Q: What does DFT-PBE give for trigonal Li2MgO8P2Pb (space group P-3, #147) ([11-20] axis strained uniaxially by -0.8%) (remark: doubtful)?
A: The hole mass (harmonic mean over directions) is 4.308 m_e.

Q: What does DFT (r2SCAN) give for a freestanding sheet of boron nitride (biaxially strained in plane by +3%)?
A: The electron affinity is 0.97 eV.

Task: estimate the DFT-PBEsol result for a freestanding sheet of Br2HfP2Zr (using the HfZrP2Cl2 cell parameters) (remark: doubtful).
Answer: hole mass (harmonic mean over directions) 0.649 m_e

Q: What does DFT (LDA) give for tetragonal scandium orthotantalate (space group P-4m2, #115)?
A: The calculated smallest direct gap is 2.797 eV.

Q: What does DFT-PBEsol give for aluminium antimonide?
A: The shear modulus (Hill average) is 29.09 GPa, the Young's modulus (Hill average) is 73.97 GPa, the elastic constant C11 is 80.79 GPa, the elastic constant C12 is 40.49 GPa and the elastic constant C44 is 37.20 GPa.
In experiments on it, the shear modulus is 31.9 GPa, the Young's modulus is 83 GPa (polycrystal, 298 K), the C11 is 87.69 GPa (zinc blende, 300 K), the C12 is 44.3 GPa (300 K) and the C44 is 40.76 GPa (zinc blende, 300 K).

Task: estimate the DFT-PBEsol result for tetragonal CO4Si (space group I41md, #109) ([110] axis strained uniaxially by -1.2%).
Answer: mean electron mass 0.48 m_e

Q: What does DFT-PBE give for Al4Sb2AsP (space group P-42m)?
A: The mean electron mass is 0.14 m_e.

Q: What does DFT-PBEsol give for orthorhombic Cd3Mg4O7 (space group Imm2, #44) ([010] axis strained uniaxially by +0.5%)?
A: The volume is 13.6 Å³/atom.

Q: What does mBJ give for trigonal titanium(IV) oxide (space group P3121, #152) ([11-20] axis strained uniaxially by +1%) (remark: doubtful)?
A: The hole mass (harmonic mean over directions) is 2.333 m_e.
Measurements on unstrained TiO2 (anatase, I41/amd) find a hole mass of 0.8 m_e (298 K).

Task: estimate the DFT-PBEsol result for rhombohedral IrMo (space group R-3m, #166) (+4.5% equibiaxial strain in (0001), other strain components zero).
Answer: mean distance to the nearest neighbour 2.798 Å, shortest distance from Ir to its first shell of neighbours 2.798 Å and longest distance from Ir to its first shell of neighbours 2.855 Å

Task: estimate the PBE+D3(BJ) result for trigonal S3SeSnV (space group P3m1, #156).
Answer: net moment 0.17 μB/atom

Q: What does PBE+U give for orthorhombic Ag2NiO6Si2 (space group Fdd2, #43)?
A: The energy of formation is -2.02 eV/atom.

Q: What does WC give for Ga2AlSbAs2 (space group P3m1)?
A: The volume is 24.8 Å³/atom.

Task: estimate the DFT-PBE result for GeSc2Se2Te2 (space group Imm2) (remark: doubtful).
Answer: hole mass (harmonic mean over directions) 0.279 m_e

Task: estimate the DFT-PBE result for orthorhombic O5SnW (space group Pmma, #51) (-0.8% (001) biaxial strain).
Answer: density of states within about 0.4 eV of the Fermi level 0.148 states/eV per atom

Q: What does hybrid DFT (HSE06) give for tetragonal LaLiO6Ti2 (space group I-42m, #121) (P = 1.5 GPa)?
A: The calculated band gap is 3.54 eV.

Task: estimate the PBEsol+U result for cubic barium metatitanate (space group Pm-3m, #221) (+2% (001) biaxial strain).
Answer: mean electron mass 0.63 m_e
Experimentally, unstrained BaTiO3 (P4mm) has an electron mass of 6.5 m_e.

Task: estimate the SevenNet-0 (machine-learned potential) result for orthorhombic ClF2NTi2 (space group Pmmm, #47).
Answer: volume 13.7 Å³/atom

Q: What does PBE+D3(BJ) give for monoclinic MoS3SeW (space group Cm, #8)?
A: The volume is 17.8 Å³/atom.

Q: What does DFT-PBEsol give for zincblende cadmium monosulfide (space group F-43m, #216) ([001] axis strained uniaxially by -1.5%)?
A: The lowest optical phonon at the zone centre (negative if imaginary) is 232.4 cm⁻¹.

Q: What does DFT (r2SCAN) give for 15R-carborundum (space group R3m, #160) (+1% (0001) biaxial strain)?
A: The lattice constant a is 3.109 Å, the lattice constant c is 37.71 Å, the density is 3.164 g/cm³, the mean distance to the nearest neighbour is 1.893 Å, the shortest distance from C to its first shell of neighbours is 1.890 Å and the longest distance from C to its first shell of neighbours is 1.901 Å.
As measured, unstrained SiC (15-layer polytype, R3m) has a = 3.08, c = 37.7 Å. As measured, unstrained SiC (15R, R3m) has a density of 3.21 g/cm³.

Task: estimate the DFT-PBEsol result for PbSnS2 (space group R-3m) (+0.5% biaxial strain in the (11-20) plane).
Answer: lattice constant c 20.28 Å, density 6.521 g/cm³, mean distance to the nearest neighbour 2.896 Å, shortest distance from S to its first shell of neighbours 2.879 Å, longest distance from S to its first shell of neighbours 2.960 Å and strain normal to the (11-20) plane -0.376 %
Experiment gives unstrained PbSnS2 (teallite, Pnma) a density of 6.501 g/cm³.

Q: What does GW (G0W0 from PBE) give for tetragonal MgO2Zn (space group P-4m2, #115)?
A: The calculated band gap is 3.59 eV.
Measurements on MgO2Zn (alloy, P63mc) find a band gap of 4.5 eV (film).

Q: What does DFT (r2SCAN) give for Na2BaMn6O14 (space group C2)?
A: The largest spin moment on one atom is 3.650 μB.